Task: estimate the LAK result for InGaAl2Sb4 (Amm2).
Answer: hole effective mass (harmonic mean over directions) 0.146 m0

Q: What does rVV10 give for Pb2TeI2 (R-3m)?
A: The hole effective mass (harmonic mean over directions) is 0.370 m0, the modulus of rigidity (Hill average) is 11.01 GPa, the Hill Young's modulus EH is 28.42 GPa, the single-crystal elastic constant C11 is 41.57 GPa and the single-crystal elastic constant C12 is 13.18 GPa.

Task: estimate the HSE06+D3(BJ) result for orthorhombic copper metagermanate (Pmma) (-1% uniaxial strain along [010]) (remark: not the ground state).
Answer: wavenumber of the lowest-lying optical phonon at the Brillouin zone centre (negative if imaginary) 56.40 1/cm

Q: What does HSE06+BSE give for La2B2O4SeS (Cm) (remark: doubtful)?
A: The Eb^exc of the direct-exciton ground state is 0.884 eV, the lowest bright exciton energy is 3.090 eV and the n(589 nm) with excitonic effects is 2.112.

Task: estimate the HSE06 result for CaLaRu2Sn2 (P4mm) (+4.5% biaxial strain in the (001) plane, other dimensions held) (remark: without LO-TO splitting).
Answer: highest Γ-point phonon frequency 187 1/cm

Task: estimate the r2SCAN result for intermetallic WMo2Cr (P4mm).
Answer: density of states within about 0.4 eV of the Fermi energy 0.565 states/eV per atom

Q: What does PBEsol give for cubic perovskite strontium ferrate(IV)?
A: The wavenumber of the lowest-lying optical phonon at the Brillouin zone centre (negative if imaginary) is 165.3 1/cm.

Q: What does HSE06 give for ilmenite-type NaNbO3 (R-3) (+1% biaxial strain in the (0001) plane)?
A: The calculated Eg (direct) is 5.594 eV.
Measurements on unstrained NaNbO3 (Pbcm) find a smallest direct gap of 4.45 eV (295 K, spectroscopic ellipsometry).

Q: What does PBEsol give for the strontium lead tin oxide SrPbSn2O6 (R3) (remark: doubtful: the cell and its end members may not have kept one structure)?
A: The mixing energy relative to PbSnO3 and SrSnO3 in the R-3 structure is 5.299 meV per atom.

Task: estimate the HSE06 result for intermetallic PdAg5 (P2/m).
Answer: V/N 17.2 A^3/atom

Q: What does PET-OMAD-S (machine-learned potential) give for NbIr3 (Pm-3m)?
A: The V/N is 14.6 A^3/atom.
Measurements on NbIr3 (Pm-3m) find a volume of 14.75 Å³/atom (diffraction).

Q: What does HSE06+BSE give for the magnesium silver chloride MgAgCl3 (R-3) (+1.5% biaxial strain in the (0001) plane)?
A: The Eb^exc of the direct-exciton ground state is 0.639 eV, the lowest bright exciton energy is 4.052 eV and the n(589 nm) with excitonic effects is 1.947.

Task: estimate the PET-OMat-S (machine-learned potential) result for ScHf2B6 (P6/mmm) (remark: without LO-TO splitting).
Answer: highest Γ-point phonon frequency 793 1/cm

Q: What does SevenNet-0 (machine-learned potential) give for Sr2Bi2Se7 (Imma)?
A: The bulk elastic modulus is 36 GPa.

Q: What does PBEsol give for intermetallic NbMnRuIr (F-43m)?
A: The bulk elastic modulus is 246 GPa.

Task: estimate the PET-OMAD-S (machine-learned potential) result for ordered Cs0.25Rb0.25K0.5CdAs (C2/m).
Answer: vt (polycrystal) 1.940 km/s and Debye temperature (elastic) 203.5 K

Q: What does r2SCAN give for Cd2Sn4Se5Te (P3m1)?
A: The formation enthalpy is -0.44 eV atom⁻¹.

Task: estimate the SevenNet-0 (machine-learned potential) result for Sc3AlSi2 (Immm) (+2.25% shear strain between [100] and [010]).
Answer: strain energy 1.534 meV per atom and shearing stress (τ) 1.162 GPa

Q: What does r2SCAN give for the copper telluride Cu7Te (Fm-3m)?
A: The formation enthalpy is 0.19 eV atom⁻¹.

Q: What does r2SCAN+D3(BJ)-ATM give for aluminium tetraoxycarbide (Al4CO4) (Cmc2_1) (+1% biaxial strain in the (001) plane) (remark: without LO-TO splitting)?
A: The highest Γ-point phonon frequency is 913 1/cm.

Q: What does HSE06+BSE give for the rubidium thallium barium bromide RbTlBa2Br6 (R3)?
A: The Eb^exc of the direct-exciton ground state is 1.056 eV, the lowest bright exciton energy is 4.197 eV and the n(589 nm) with excitonic effects is 1.980.

Q: What does r2SCAN give for wolframite-type ScNbO4 (P2/c) (-2% uniaxial strain along [001])?
A: The longest O–neighbour distance in the first coordination sphere is 2.206 Å and the mean transverse normal strain is 0.623 %.

Q: What does PET-OMAD-S (machine-learned potential) give for the cesium rhodium selenide CsRhSe2 (R3m)?
A: The formation enthalpy is -0.71 eV atom⁻¹.

Task: estimate the r2SCAN+D3(BJ) result for ordered In0.25Ga0.75Se0.875S0.125 (P3m1) (+0.5% biaxial strain in the (0001) plane).
Answer: out-of-plane strain ε⊥ for the (0001) orientation -0.296 %